Calculated properties

* HfO2 [P42/nmc], (100) surface, 5.3 Å film: optB88-vdW theoretical min. direct gap 2.666 eV [measured: bulk HfO2 (phase not stated): smallest direct gap = 5.9 eV]
* h-BN-type MgO(0001) slab, d_slab = 12.7 Å: DFT (r2SCAN) electron affinity χ 1.85 eV [measured: MgO (Fm-3m): electron affinity = 0.85 eV]
* trigonal CoCuAl3(11-20) slab [P3m1], d_slab = 6.1 Å: DFT (PBEsol) work function φ 4.73 eV
* fluorite-type Al2Cu [Fm-3m], neutral Al(Cu), 24-atom supercell: vdW-DF-C09 DOS within ~0.4 eV of EF 0.279 states/eV per atom
* trigonal InSc2N3 [P3m1], O(N) (next to 4 Sc), O doping level: 16.7%: vdW-DF (remark: doubtful: the moment doesn't fit the electron count, so bands are partly filled on this k-mesh) cell spin magnetic moment 0.846 μ_B, max. atomic spin moment ms 0.456 μ_B
* hexagonal TiSiC2(10-10) slab [P63mc], d_slab = 13.8 Å: DFT (PBE) surface formation energy 1.70 J m-2
* tetragonal Co2Cu [I4/mmm]: PET-OMat-S (machine-learned potential) V/N 11.2 Å^3/atom
* tetragonal SrAl4 [I4/mmm]: DFT (PBEsol) length of lattice vector a 4.413 Å, lattice constant c 11.19 Å [measured: a = 4.459 Å]
* tetragonal Rb4HCl3 [P4/mmm]: DFT (PBEsol) theoretical E_gap 3.10 eV
* Ba2ZnTeO6 [Fm-3m]: PBEsol+U longitudinal wave velocity of the polycrystalline aggregate 5.423 km/s, speed of sound (shear waves, polycrystal) 2.870 km/s, Debye temperature from elastic constants 404.4 K
* orthorhombic SnSe [Pnma], ultrathin sheet, layer count 2: HSEsol IP 4.75 eV [measured: SnSe (orthorhombic (GeS-type, Pnma)): ionisation energy = 4.92 eV ((100) face, XPS secondary cut-off)]
* B20 MnGe(001) slab, d_slab = 7.1 Å: DFT (PBEsol) work function φ 4.27 eV
* Hf2ZrCN2 [I4mm], (110) surface, 6.8 Å film: DFT (PBEsol) theoretical E_gap 0.00 eV
* MgSn2SSe2 [P-3m1], neutral Mg vacancy, 24-atom cell, from the pure elements: DFT (r2SCAN) energy of formation 2.21 eV
* TiWTaC3 [Pm]: AM05 DOS within ~0.4 eV of EF 0.372 states/eV per atom
* ZnSiCS [R3m], sheet, 5 layers: r2SCAN+D3(BJ) (remark: doubtful) work function φ 3.75 eV
* antiperovskite Ca3NBi [Pm-3m]: r2SCAN+rVV10 bulk modulus B0 62 GPa
* orthorhombic BaH2, La(Ba), site fraction 1/8: DFT (r2SCAN) (remark: doubtful) cell spin magnetic moment 0.384 μ_B, max. atomic spin moment ms 0.052 μ_B
* Cd2SeTe [P-4m2], P substituting for Te, under -2.4% of biaxial strain in the (001) plane, 1 in 8: PET-OMat-S (machine-learned potential) substitutional energy 1.02 eV
* Pb3GeSn2 [P3m1]: DFT (PBE) V/N 38.2 Å^3/atom
* trigonal Cs5RbCl6(10-10) slab [P-3m1], d_slab = 8.4 Å: DFT (PBEsol) surface formation energy 0.26 J m-2
* monoclinic ordered GaAs0.8Sb0.2(010) slab [Cm], d_slab = 4.1 Å: HSE06@PBE electron affinity χ 3.44 eV
* B1 AlAs(001) slab, d_slab = 13.1 Å: PBEsol+SOC work function φ 4.74 eV
* B2 CoFe(110) slab [Pm-3m], d_slab = 5.9 Å: DFT (PBEsol) (remark: doubtful) spin polarisation near the Fermi level -51.46 %
* rhombohedral Hf3S5Te [R3], ultrathin sheet, layer count 2: PBE+D3(BJ) average nearest-neighbor distance 2.578 Å, vertical distance between the top and bottom atoms 9.445 Å, mean interlayer distance 6.098 Å
* VCoSi [F-43m], (110) surface, 5.7 Å film: PET-OMat-S (machine-learned potential) surface formation energy 2.51 J m-2
* tetragonal CuSnO2 [P4mm], ultrathin sheet, layer count 2: DFT (LDA) (remark: doubtful) work function φ 5.52 eV
* orthorhombic VTiO4(100) slab [Cmmm], d_slab = 9.8 Å: DFT (PBE) average nearest-neighbor distance 1.869 Å, film thickness (nucleus to nucleus) 8.983 Å, minimum distance between any two atoms 1.783 Å
* SiGe [R-3m]: PET-OMAD-S (machine-learned potential) V/N 21.3 Å^3/atom
* zinc-blende GeC [F-43m], B(C), site fraction 1/16: DFT (r2SCAN) substitutional energy 0.98 eV
* orthorhombic TlTaS3(010) slab [Pnma], d_slab = 6.9 Å: DFT (PBEsol) electron affinity χ 4.20 eV
* trigonal HgSnSe3 [P3m1]: DFT (LDA) theoretical E_gap 0.00 eV